DFT results

[GAM] Ti3TaMg2C2 (titanium tantalum magnesium carbide) [#156]: cell volume per atom = 15 Å3/atom
[PET-OMAD-S (machine-learned potential)] ordered Cs0.75Na0.25Te [#71], uniaxial [001] strain of +1.6%: cell volume per atom = 47 Å3/atom
[PBEsol] Co-In compound CoIn3 [#136], uniaxial [110] strain of +1.5%: cell volume per atom = 20 Å3/atom; vs experiment: unstrained CoIn3 (P42/mnm): volume = 20.68 Å³/atom (diffraction)
[LDA] Co [Fm-3m]: cell volume per atom = 10 Å3/atom; vs experiment: volume = 11.17 Å³/atom (diffraction)
[PET-MAD-S 1.6 (machine-learned potential)] TaNb3AsP3 [Cm]: cell volume per atom = 16 Å3/atom
[MACE-MPA-0 (machine-learned potential)] Na5CuN2 (sodium copper nitride) [#139]: cell volume per atom = 24 Å3/atom
[HSE06] Mo4Cu3 [Fmmm]: cell volume per atom = 14 Å3/atom
[PBEsol] Fe2Sb3 (iron antimonide) [#167], +0.75% isotropic strain within the (0001) plane: cell volume per atom = 19 Å3/atom